Computed values

According to r2SCAN+SOC, NiAs-type niobium monosulfide has an electronic density of states near the Fermi level (within about 0.2 eV) of 0.648 states/eV per atom and a mean carrier speed at the Fermi energy of 5.340 10⁵ m/s.
According to rVV10, PtCuAl intermetallic [P3̄m1] (remark: doubtful: it includes the strain energy of another functional's geometry) has an E_f of -0.58 eV/atom.
At the GGA-PBEsol level, ordered RbMgAs₀.₅Sb₀.₅ [P4mm] (remark: without LO-TO splitting) shows a highest-frequency Γ mode without LO–TO splitting of 272 1/cm.
At the r²SCAN level, Hf2GeN4 [I-42d] (+1.2% uniaxial strain along [001]) shows a mean transverse normal strain of -0.277 %.
According to HISS, Ga4PAs3 [P3m1] has a computed VBM–CBM gap of 1.80 eV. In experiments on Ga4PAs3 (alloy, F-43m), the band gap is 1.72 eV (film, photoluminescence).
At the MACE-MPA-0 (machine-learned potential) level, ordered Cd₀.₂Zn₀.₈Te [P3m1] shows a lowest zone-center optical phonon frequency (negative if imaginary) of 14.80 1/cm.
At the HSE level, Ti₅Fe intermetallic [P4/mmm] shows an atomic volume of 15.7 Å³ per atom.
According to GGA-PBEsol, MgLaYAl intermetallic [F4̄3m] (remark: without LO-TO splitting) has a highest-frequency Γ mode without LO–TO splitting of 221 1/cm.
At the r2SCAN+D3(BJ) level, Zr₃SSe₅ [P31m] shows an E_f of -1.63 eV/atom.
At the GGA-PBEsol level, MoMn₂Al intermetallic [Fm3̄m] (-4.5% (001) biaxial strain, out-of-plane dimension fixed) shows a lowest zone-center optical phonon frequency (negative if imaginary) of 237.6 1/cm.
At the HSE level, LuAlTa₂O₈ (lutetium aluminum tantalum oxide) [Imm2] shows a computed Eg (direct) of 4.495 eV, a hole effective mass (harmonic mean over directions) of 2.183 m_e, a VRH shear modulus G of 100.4 GPa, a Hill-averaged Young's modulus of 260.9 GPa, a Poisson's ratio (Hill) of 0.299 and a polycrystalline P-wave velocity of 6.497 km s⁻¹.
At the HSE level, Mg2Cd2HgSeTe4 [Cm] shows a lowest zone-center optical phonon frequency (negative if imaginary) of 23.72 1/cm.
According to AM05, ordered Mg₀.₅Zn₀.₅Te [P4̄m2] (biaxially strained by +0.5% in the (100) plane) has an atomic volume of 31.8 Å³ per atom.
At the MACE-MPA-0 (machine-learned potential) level, Hf3Co2In3 [P-62m] shows a lowest zone-center optical phonon frequency (negative if imaginary) of 62.74 1/cm.
At the rVV10 level, Be₂F₃I [Cm] shows an atomic volume of 18.9 Å³ per atom.
At the GGA-PBEsol level, ordered CdS₀.₂Te₀.₈ [R3m] shows a computed VBM–CBM gap of 0.26 eV.
According to AM05, ordered In₀.₂₅Al₀.₇₅As₀.₅Sb₀.₅ [R3m] has an atomic volume of 27.5 Å³ per atom.
According to r²SCAN, ordered Hf₀.₅Ti₀.₅IrCuGa [P4̄m2] has an atomic volume of 14.6 Å³ per atom.
According to PET-OMat-S (machine-learned potential), IrNi₂Ag intermetallic [R3̄m] has a VRH shear modulus G of 79.17 GPa, a Hill-averaged Young's modulus of 207.0 GPa, a C11 of 336.1 GPa, a C12 of 132.1 GPa, a C13 of 102.4 GPa and a C33 of 279.6 GPa.
At the HSE level, BaSr₂ZrAl₂O₉ [P3̄m1] shows an atomic volume of 12.2 Å³ per atom.
According to r²SCAN, Pt₂Pd₃Li intermetallic [P4/mmm] has an electronic density of states near the Fermi level (within about 0.4 eV) of 1.111 states/eV per atom and an ω_max(Γ) of the simulation cell of 431.4 1/cm.
At the r2SCAN+D3(BJ) level, nitrogen dioxide (NO₂) [Im3̄] (P = 3 GPa) (remark: without LO-TO splitting) shows a highest-frequency Γ mode without LO–TO splitting of 1815 1/cm. Experiment gives NO2 (Im-3) at ambient pressure a highest zone-centre phonon of 1724 cm⁻¹ (Raman).
At the HSE level, Rb₄HCl₂Br [P2/m] (under uniaxial strain of -0.5% in the [100] direction) shows an atomic volume of 36.7 Å³ per atom.
At the SOGGA level, W3SnS6Se2 [P3m1] shows an electronic density of states near the Fermi level (within about 0.4 eV) of 0.079 states/eV per atom.
At the r²SCAN level, Ca₂AuIn₃ intermetallic [Cm] shows an electron-phonon coupling parameter of 0.326 and a 300 K electron mean free path of 9.694 nm.
According to r2SCAN+D3(BJ), ZrTiPt2Si2 [P-4m2] has an E_f of -1.08 eV/atom.
According to r²SCAN, In3Al2NSb4 [Imm2] has an E_f of -0.23 eV/atom.
According to HSE12s, TaPt intermetallic [P4/nmm] has a computed VBM–CBM gap of 0.00 eV. Experimentally, TaPt (phase not stated) has a band gap of 0 eV (a metal, no gap).
At the GGA-PBEsol level, GaAl₆BN₈ [P4̄m2] (biaxially strained by +2% in the (001) plane) shows an atomic volume of 10.1 Å³ per atom.
According to HISS, FeCuN (iron copper nitride) [P4/nmm] (P = 12 GPa) has a magnetic moment per atom of 1.49 Bohr magnetons per atom.
At the r2SCAN+rVV10 level, Ge₂Bi₂STe₄ [R3m] shows an effective mass of electrons of 0.23 m_e.
According to SevenNet-l3i5 (machine-learned potential), Ta6C5 [C2/m] (+1% biaxial strain in the (001) plane) has an atomic volume of 12.3 Å³ per atom.